O6Pb2SnTi(100) slab in I4/m, film thickness 11.4 Å by PBEsol => calculated energy band gap 1.89 eV
O2Ti(001) slab in Pnma, film thickness 13.5 Å by PBEsol => calculated energy band gap 2.66 eV [expt.: bulk O2Ti (anatase, I41/amd): band gap 3.2 eV (bulk value)]
O4S4Ti3Zr in Cm by r²SCAN => calculated energy band gap 1.29 eV
chloromagnesite (Cl2Mg), ultrathin sheet, thickness of 3 layers by HSE06@PBE => calculated energy band gap 7.18 eV [expt.: bulk Cl2Mg (R-3m): band gap 9.2 eV]
Pb3SSeTe in I4mm by PBE => calculated energy band gap 0.33 eV
HfS2 in P63/mmc, ultrathin sheet, thickness of 4 layers by LDA (remark: doubtful: the gap is so narrow that the bands may be crossed or inverted) => calculated energy band gap 0.04 eV [expt.: HfS2 (P-3m1): band gap 1.96 eV (n-type)]
HfRu, (110) surface slab, approximately 11 Å thick, with Li on the outermost Hf sites by PBEsol+SOC => calculated energy band gap 0.00 eV
CuILuN in P3m1 by HSEsol => calculated energy band gap 2.25 eV
GaSb, (110) surface slab, with a thickness of about 11 Å by PBE => calculated energy band gap 0.42 eV
In3Al2GaP3As3 in Cm by PBEsol => calculated energy band gap 0.94 eV
diamond cubic Si(110) slab, slab thickness 3.8 Å, H-passivated by HSE06@PBE => calculated energy band gap 2.87 eV [expt.: bulk Si (diamond cubic, Fd-3m): band gap 1.1 eV]
Si6VW2(001) slab in Fmmm, film thickness 13.6 Å by WC => calculated energy band gap 0.00 eV